Calculated properties

ZnIn2Te2Se2 (C2) was studied in HSE, where its volume equals 31.2 Å³ per atom.

rhombohedral Ti3O (R-3c) was studied in PBEsol+U, where its volume equals 14.2 Å³ per atom. Experimentally, Ti3O (P-31c) has a volume of 13.72 Å³/atom (diffraction).

Within GGA-PBEsol, trigonal NaIrS2 (P-3m1) (remark: doubtful) is found to have a mean electronic relative permittivity of 10.07 and a long-wavelength refractive index (mean over directions) of 3.173.

orthorhombic YAlO3 (yttrium orthoaluminate) (Imma) (-1% uniaxial strain along [100]) was studied in r²SCAN, where its volume equals 10.1 Å³ per atom. In the lab, unstrained YAlO3 (P63/mmc) shows a volume of 12.34 Å³/atom (diffraction).

cubic ZnTe (zinc telluride) (F-43m) (-1.2% uniaxial strain along [110]) was studied in SG4, where its energy relative to the unstrained cell equals 0.882 meV/atom and its uniaxial stress, positive in tension equals -0.781 GPa.

Within PET-OMat-S (machine-learned potential), tetragonal Ti3Mn2Ru (P4/mmm) is found to have a volume of 13.7 Å³ per atom.

tetragonal ZrZnAl2 (P4/mmm) (at 1.5 GPa) was studied in SevenNet-0 (machine-learned potential) (remark: without LO-TO splitting), where its top optical phonon equals 277 cm⁻¹.

In3P2As (Pmm2) was studied in r²SCAN, where its calculated band gap equals 0.66 eV.

cubic InNiSn (F-43m) was studied in HSE, where its lowest optical phonon at the zone centre (negative if imaginary) equals 140.6 cm⁻¹.

Within AM05, tetragonal MgCuZn2Se4 (I-42m) is found to have a calculated band gap of 0.00 eV.

monoclinic Sr4GeTeI2 (P2/m) was studied in HSE, where its calculated smallest direct gap equals 0.722 eV.

Within GGA-PBEsol, monoclinic CuPb2As3 (Cc) (+1.5% biaxial strain in the (010) plane) is found to have a density of states within about 0.4 eV of the Fermi level of 0.271 states/eV per atom, an energy relative to the unstrained cell of 3.505 meV/atom and a mean in-plane stress, positive in tension of 1.286 GPa.

Within LAK, Sn3CdO4 (Amm2) is found to have a density of states within about 0.2 eV of the Fermi level of 0.033 states/eV per atom.

hexagonal LaAg3Zn2 (P6/mmm) was studied in r²SCAN, where its density of states within about 0.2 eV of the Fermi level equals 0.530 states/eV per atom, its Drude plasma energy (mean over directions) equals 4.714 eV, its Drude plasma energy (in the basal plane) equals 3.682 eV, its Drude plasma energy (along c) equals 6.288 eV, its resistivity times mean free path, ρλ (mean over directions) equals 13.36 10⁻¹⁶ Ω m² and its resistivity times mean free path, ρλ (in the basal plane) equals 18.81 10⁻¹⁶ Ω m².

cubic MgPb3O4 (P-43m) was studied in GGA-PBEsol, where its mean electron mass equals 0.79 electron masses.

tetragonal Zn2SSe (P-4m2) (+0.8% biaxial strain in the (001) plane) was studied in GGA-PBEsol, where its lowest optical phonon at the zone centre (negative if imaginary) equals 61.85 cm⁻¹, its mean electronic relative permittivity equals 6.757, its long-wavelength refractive index (mean over directions) equals 2.599 and its birefringence (extraordinary less ordinary index) equals -0.021.

Within optB86b-vdW, HfPtGa (P63/mmc) is found to have a volume of 16.7 Å³ per atom.

Within GGA-PBEsol, Ti3Ir2Ga3 (P-62m) is found to have a volume of 15.5 Å³ per atom.

cubic GaNbO4 (gallium niobate) (F-43m) was studied in WC, where its calculated smallest direct gap equals 5.267 eV.

Within LDA, monoclinic Sb4O2S2TeSe (Cm) (+1% uniaxial strain along [010]) is found to have a calculated smallest direct gap of 0.662 eV.

Na2TlInBr4 (P2/m) was studied in GGA-PBEsol, where its volume equals 30.4 Å³ per atom.

orthorhombic PbTi2SnO6 (Amm2) (+3.6% biaxial strain in the (001) plane, other dimensions held) was studied in HSE, where its calculated smallest direct gap equals 2.571 eV.

orthorhombic Y2AlN3 (Immm) (+1.6% biaxial strain in the (010) plane) was studied in TASK, where its calculated band gap equals 1.52 eV.

V2MoN3 (R32) was studied in r²SCAN, where its volume equals 9.0 Å³ per atom.